Compound & Symmetry & Functional & Remark & Result & experiment \\
\hline
rocksalt potassium chloride & - & vdW-DF-cx & - & cell parameter a 6.293 angstrom & a = 6.29 Å (300 K) \\
alpha-disodium tetraborate & P-1, triclinic & B3LYP & - & calculated E$_{g}$^dir 6.63 eV & - \\
calcium acetylide & I4/mmm, tetragonal & r2SCAN+D4 & - & cell volume per atom 15.8 A^3/atom & CaC2 (P-1): volume = 16.32 Å³/atom (diffraction) \\
strontium hydroxide & Pnma, orthorhombic & r2SCAN0 & - & formation energy per atom -1.99 eV/atom & formation enthalpy = -1.988 eV/atom (298 K) \\
LuNi & Pnma, orthorhombic & HSEsol & - & cell volume per atom 18.2 A^3/atom & - \\
BaMn$_{2}$P$_{2}$ & I4/mmm, tetragonal & optB86b-vdW & - & compression modulus 93 GPa & - \\
Na$_{2}$In$_{2}$GeSe$_{6}$ & Cc, monoclinic & r2SCAN+D4 & - & formation energy per atom -0.84 eV/atom & - \\
FeB-type YNi & Pnma, orthorhombic & vdW-DF2 & - & formation energy per atom -0.59 eV/atom & - \\
InTe & Fm-3m & vdW-DF-cx & the same as its TO mode, since it is a metal in this method & longitudinal optical phonon frequency at the Γ point 91.5 cm⁻¹ & - \\
KTP-type thallium titanyl phosphate & - & HSE06 & of the electrons alone, at long wavelengths & refractive index 1.96; Δn 0.0563 & - \\
half-Heusler MnNiSb & - & optB88-vdW & - & cell volume per atom 17.2 A^3/atom & volume = 17.23 Å³/atom (diffraction) \\
Cs$_{2}$ZnGe$_{3}$S$_{8}$ & P2$_{1}$/c, monoclinic & HSE06 & it relaxed far from the starting structure & formation energy per atom -0.83 eV/atom & - \\